How well do first-principles methods describe CH3NH3C4H5O6 (P1)?

Volume: calculated: r²SCAN+rVV10 8.21 Å³/atom | expt.: 8.62 Å³/atom (120 K, diffraction)